Simulation summary

Experiment gives HfTiO4 (orthorhombic alpha-PbO2 type, disordered, Pbcn) a formation enthalpy of -2034 kJ/mol (powder, 298 K, oxide-melt solution calorimetry with tabulated oxide enthalpies). With DFT (PBEsol), we obtain for HfTiO4 in Pmn21 a formation energy per atom of -3.30 eV per atom.